{"formula": "Au1 K3 Te1", "sg": "Cmcm", "case": "neutral potassium-site vacancy (V_K)", "xc": "DFT-r2SCAN", "ΔM_tot per vacancy [μB]": 0.00}
{"formula": "cubic Pb2ScTaO6", "sg": "Fm-3m", "xc": "DFT-HSE06", "theoretical bandgap [eV]": 3.65}
{"formula": "Au1 Ga2 Gd1", "sg": "Cmcm", "xc": "DFT-r2SCAN", "volume per atom [Å3/atom]": 19.4}
{"formula": "AgCdGaTe3", "sg": "I-42d", "xc": "DFT-HSE06", "theoretical bandgap [eV]": 1.21}
{"formula": "Ca1 Hf1 O3", "sg": "R3c", "xc": "DFT-r2SCAN", "E_ST (hole) [eV]": 0.63, "depth of the hole polaron level [eV]": 1.78, "depth of the self-trapped hole level on O [eV]": 1.78}
{"formula": "Ir1 Mo3 Ta4", "sg": "Pmmm", "case": "single copper impurity atom", "xc": "DFT-r2SCAN", "enthalpy of dissolution per Cu atom [eV]": 0.75, "enthalpy of solution of Cu at saturation [eV]": 0.75, "ΔV_rel(Cu) [Å³]": -1.5, "solution enthalpy difference (at saturation minus from the element) [eV]": 0.00}
{"formula": "Ge1 Te3 Y1", "sg": "P2_1/m", "xc": "DFT-r2SCAN", "D_calc [g/cm^3]": 5.45, "E_compound − E_competing phases [meV/atom]": 120, "atomisation energy per atom [eV per atom]": 3.72, "Fermi-level density of states [per eV per atom]": 0.43}
{"formula": "Mn5Ga3", "sg": "P4/mmm", "xc": "DFT-r2SCAN", "magnetisation μ_0M computed with the r²SCAN functional [T]": 0.00}
{"formula": "Ba7Sr8CuO16", "sg": "C2/m", "case": "(20-3) surface", "xc": "DFT-r2SCAN", "E_surf [J m-2]": 0.58}
{"formula": "ordered chalcopyrite ZnSnP2", "case": "without spin polarization", "xc": "DFT-r2SCAN", "volume per atom [Å3/atom]": 22.6}
{"formula": "SrPtSi3", "sg": "I4mm", "case": "(110) surface", "xc": "DFT-r2SCAN", "E_surf [J m-2]": 1.02}
{"formula": "Hf1 N4 Zr2", "sg": "Pnma", "xc": "DFT-HSE06", "theoretical smallest valence-to-conduction band separation at the same k-point [eV]": 1.18, "theoretical band gap with SOC [eV]": 1.11}
{"formula": "Ba7 O24 Sr1 Ti8", "sg": "I4mm", "case": "(100) facet", "xc": "DFT-r2SCAN", "remark": "about 1.0 eV more on a face of like energy", "electron affinity (semilocal DFT) [eV]": 3.21, "ionisation potential from a semi-local functional [eV]": 5.49}
{"formula": "Ca1 Ge2 Mn1 O6", "sg": "C2/c", "case": "(110) facet", "xc": "HSE06, as a correction to r²SCAN+U+rVV10", "ionization potential from the HSE06 hybrid functional [eV]": 6.37, "electron affinity χ of the lowest-energy surface calculated with HSE06 [eV]": 3.51}
{"formula": "Mo3 N1 Ni3", "sg": "Fd-3m", "case": "(100) facet", "xc": "r²SCAN+rVV10", "E_surf [J m-2]": 3.24}
{"formula": "Al7 Gd8 O24 Si1", "sg": "P-1", "xc": "DFT-r2SCAN", "remark": "the magnetic order is undecided", "magnetization M [μ_B/atom]": 0.00}
{"formula": "Be2 Mg1 Se3", "sg": "Cmc2_1", "xc": "r²SCAN+rVV10", "E_form [eV per atom]": -1.08}
{"formula": "Rh3 Se8", "sg": "R-3", "case": "(3-2-12) facet", "xc": "r²SCAN+rVV10", "E_surf [J m-2]": 0.93}
{"formula": "Ca1 Ge2 Rh2", "sg": "I4/mmm", "case": "(105) facet", "xc": "DFT-r2SCAN", "WF [eV]": 3.50}
{"formula": "Ca1 O1", "xc": "r²SCAN+U+rVV10", "magnetization M [μ_B/atom]": 0.00}
{"formula": "B2 Ba1 O6 Zr1", "sg": "R-3c", "xc": "DD-r²SCANH with spin-orbit coupling", "minimum direct energy gap less the fundamental gap with the dielectric-dependent hybrid DD-r²SCANH [eV]": 0.00}
{"formula": "SrCu4Ag", "sg": "Cmmm", "xc": "DFT-r2SCAN", "bulk modulus B [GPa]": 87}
{"formula": "Ag2 Cu2 O3", "sg": "I4_1/amd", "experiment": "volume 13.22 Å³/atom (diffraction)", "xc": "DFT-r2SCAN", "volume per atom [Å3/atom]": 13.2}
{"formula": "Sr3IrO6", "sg": "P21/c", "xc": "DFT-r2SCAN", "D_calc [g/cm^3]": 6.23, "E_compound − E_competing phases [meV/atom]": 14, "atomisation energy per atom [eV per atom]": 5.25}
{"formula": "In5P3Te3", "sg": "Pc", "xc": "r²SCAN+rVV10", "bulk modulus B [GPa]": 45}
{"formula": "La2W19O57", "sg": "P-1", "xc": "DFT-r2SCAN", "volume per atom [Å3/atom]": 13.6}
{"formula": "AlB2-type MgB2", "sg": "P6/mmm", "experiment": "band gap 0 eV (a metal, no gap)", "xc": "r²SCAN+rVV10", "theoretical bandgap [eV]": 0.00}
{"formula": "Ge1 O32 Pb8 Ti7", "sg": "Fmm2", "xc": "DFT-HSE06", "E_form [eV per atom]": -1.80}
{"formula": "Be1 Eu1 Gd2 O5", "sg": "P2_1/c", "xc": "DFT-HSE06", "theoretical bandgap [eV]": 2.68}
{"formula": "CaCu2Ga2", "sg": "P4/nmm", "xc": "DFT-r2SCAN", "volume per atom [Å3/atom]": 17.4}
{"formula": "N2 Sr2 Zn1", "sg": "I4/mmm", "xc": "an optimally tuned hybrid (PBE-based)", "tuned fraction of short-range exact exchange [%]": 15.0, "Wannier function spread (tuning orbital) [Å²]": 2.25}
{"formula": "MgCd5P2Cl6", "sg": "P-3m1", "xc": "r²SCAN+rVV10", "shear modulus [GPa]": 14, "modulus of elasticity in tension [GPa]": 39}